formula	functional	V/N [Å3/atom]	lab value
Ruddlesden-Popper Ba2ZrO4	DFT-PBEsol	16.8	volume 17.16 Å³/atom (diffraction)